Calculated properties

DFT (PBEsol) predicts that Cs$_2$AuSbCl$_6$ in P4/mmm (at 1 GPa) has a volume of 29.1 Å³ per atom.
RPBE gives HfRuN$_2$ in P3m1 (lattice fixed to that of HfNbN$_2$) (remark: doubtful: the cells may differ in a second way, such as a distortion that only some of them made, so their differences needn't come from the stated change) a density of states within about 0.2 eV of the Fermi level of 0.226 states/eV per atom.
In experiments on CsCl (Pm-3m), the highest zone-centre phonon is 101 cm⁻¹ (film, far-infrared transmission). DFT-LDA gives rocksalt cesium chloride (remark: without LO-TO splitting) a highest zone-center phonon of 114 cm⁻¹.
DFT (PBE) predicts that Rb$_2$Mg$_2$SbBi in P4mm (remark: without LO-TO splitting) has a highest zone-center phonon of 243 cm⁻¹.
Experiment gives MgTiO3 (R-3) a volume of 10.25 Å³/atom (diffraction). DFT (PBE) predicts that MgTiO3 in I4/mcm has a volume of 10.6 Å³ per atom.
RPBE predicts that ordered Hf$_{0.25}$Ti$_{0.75}$Si in P2$_1$/m (P21/m ordering, 30% unlike pairs) (remark: doubtful: it includes the strain energy of another functional's geometry) has an energy relative to the Pm order of 2.817 meV/atom.
SevenNet-l3i5 (machine-learned potential) gives PtAg$_3$ in Pm$\bar{3}$m (biaxial ε$_∥$ = +2.25%, (001) plane) a volume of 17.5 Å³ per atom.
DFT (PBE) predicts that Ba$_2$RuMnBi$_4$ in I$\bar{4}$m2 (biaxial ε$_∥$ = +0.5%, (001) plane) (remark: doubtful) has a density of states within about 0.2 eV of the Fermi level of 1.118 states/eV per atom, an energy relative to the unstrained cell of 0.245 meV/atom and a mean in-plane stress, positive in tension of 0.297 GPa.
PET-OMAD-S+D3(BJ) (machine-learned potential) gives an ultrathin sheet of Al$_4$TeSe$_2$S (uniaxial strain of +2% in the sheet plane, transverse to the shortest primitive vector) an energy relative to the unstrained cell of 2.068 meV/atom and a uniaxial stress, positive in tension of 1.149 N/m.
r2SCAN meta-GGA predicts that YScGe in I4/mmm has a formation energy of -0.86 eV per atom.
DFT (PBE) gives NbW2Mo in Pmmm (-1% biaxial strain in the (001) plane) a volume of 16.3 Å³ per atom.
DFT (PBEsol) gives NbP in I41md a volume of 15.7 Å³ per atom.